DFT (r2SCAN) run on ordered Zr0.5Ti0.5Si0.5Ge0.5 (space group Pmmm) finished: lattice constant a = 3.820 Å, lattice constant b = 3.824 Å, lattice constant c = 4.680 Å, density = 5.823 g/cm³, mean distance to the nearest neighbour = 2.703 Å
DFT (r2SCAN) run on Ba2IrPtSe6 (space group Fm-3m), external pressure of 4 GPa finished: lattice constant a = 9.932 Å, density = 7.699 g/cm³, mean distance to the nearest neighbour = 2.684 Å, shortest distance from Pt to its first shell of neighbours = 2.491 Å, longest distance from Pt to its first shell of neighbours = 2.491 Å, change in volume = -4.819 %
r2SCAN+D3(BJ) run on TaSn3SSe7 (space group P3m1), biaxial ε∥ = -0.5%, (0001) plane finished: lattice constant a = 3.705 Å, lattice constant c = 24.85 Å, density = 6.305 g/cm³, mean distance to the nearest neighbour = 2.652 Å, shortest distance from Se to its first shell of neighbours = 2.633 Å, longest distance from Se to its first shell of neighbours = 2.680 Å
DFT (r2SCAN) run on Na3SeH (space group Pm-3m) finished: lattice constant a = 4.498 Å, density = 2.717 g/cm³, mean distance to the nearest neighbour = 2.436 Å; vs measured: a = 4.559 Å (cubic antiperovskite, 300 K, synchrotron powder XRD)
hybrid DFT (HSE06) run on BaF2 (space group P4/nmm), -1% [110] uniaxial strain finished: lattice constant a = 4.038 Å, lattice constant c = 6.749 Å, density = 5.292 g/cm³, mean distance to the nearest neighbour = 2.608 Å, shortest distance from Ba to its first shell of neighbours = 2.595 Å, longest distance from Ba to its first shell of neighbours = 3.000 Å; vs measured: unstrained BaF2 (fluorite, Fm-3m): density 4.88 g/cm³ (single crystal, theoretical (X-ray) density)
DFT (r2SCAN) run on MgSc2N (space group P63/mmc) finished: lattice constant a = 3.238 Å, lattice constant c = 15.76 Å, density = 2.976 g/cm³, mean distance to the nearest neighbour = 2.482 Å
DFT (r2SCAN) run on Ba2Sc2P2O (space group I4/mmm) finished: lattice constant a = 4.241 Å, lattice constant c = 21.65 Å, density = 3.774 g/cm³, mean distance to the nearest neighbour = 2.624 Å
hybrid DFT (HSE06) run on wurtzite ZnSe (space group P63mc), -3% uniaxial strain along [11-20] finished: lattice constant a = 4.032 Å, lattice constant c = 6.639 Å, density = 5.242 g/cm³, mean distance to the nearest neighbour = 2.451 Å, shortest distance from Se to its first shell of neighbours = 2.451 Å, longest distance from Se to its first shell of neighbours = 2.469 Å; vs measured: unstrained ZnSe (wurtzite, P63mc): a = 3.996 Å (298 K), density 5.26 g/cm³ (300 K)
DFT (r2SCAN) run on Y4CdAuZn2 (space group Pmm2), biaxial ε∥ = +1.5%, (100) plane finished: lattice constant a = 3.569 Å, lattice constant b = 5.180 Å, lattice constant c = 10.33 Å, density = 6.918 g/cm³, mean distance to the nearest neighbour = 3.096 Å, shortest distance from Au to its first shell of neighbours = 3.107 Å
DFT-PBEsol run on Co2Ru4Ni6Cu3 (space group C2/m), -2.25% [010] uniaxial strain finished: lattice constant a = 4.457 Å, lattice constant b = 7.495 Å, lattice constant c = 10.19 Å, density = 10.39 g/cm³, mean distance to the nearest neighbour = 2.482 Å, shortest distance from Co to its first shell of neighbours = 2.498 Å
DFT-PBEsol run on Fe2Pd5 (space group C2/c), -2.4% [010] uniaxial strain finished: lattice constant a = 12.15 Å, lattice constant b = 4.528 Å, lattice constant c = 7.056 Å, density = 11.05 g/cm³, mean distance to the nearest neighbour = 2.606 Å, shortest distance from Pd to its first shell of neighbours = 2.595 Å
DFT (r2SCAN) run on Zn4SSe3 (space group Amm2) finished: lattice constant a = 3.959 Å, lattice constant b = 7.914 Å, lattice constant c = 11.19 Å, density = 5.027 g/cm³, mean distance to the nearest neighbour = 2.394 Å, shortest distance from S to its first shell of neighbours = 2.354 Å
DFT-PBEsol run on MnAlGe (space group Pmmn), spins parallel finished: lattice constant a = 3.843 Å, lattice constant b = 3.856 Å, lattice constant c = 5.819 Å, density = 5.952 g/cm³, mean distance to the nearest neighbour = 2.504 Å; vs measured: MnAlGe (tetragonal, P4/nmm): density 5.65 g/cm³
DFT (r2SCAN) run on Rh8Ge (space group I4/mmm), -3% biaxial strain in the (110) plane finished: lattice constant a = 8.108 Å, lattice constant c = 3.703 Å, density = 12.25 g/cm³, mean distance to the nearest neighbour = 2.587 Å, shortest distance from Ge to its first shell of neighbours = 2.559 Å, longest distance from Ge to its first shell of neighbours = 2.759 Å
DFT (r2SCAN) run on LiBa2PtO6 (space group I4/mmm) finished: lattice constant a = 5.720 Å, lattice constant c = 8.092 Å, density = 7.184 g/cm³, mean distance to the nearest neighbour = 2.138 Å
DFT (r2SCAN) run on Pb7S6Te (space group R-3m) finished: lattice constant a = 4.281 Å, lattice constant c = 73.33 Å, density = 7.579 g/cm³, mean distance to the nearest neighbour = 3.010 Å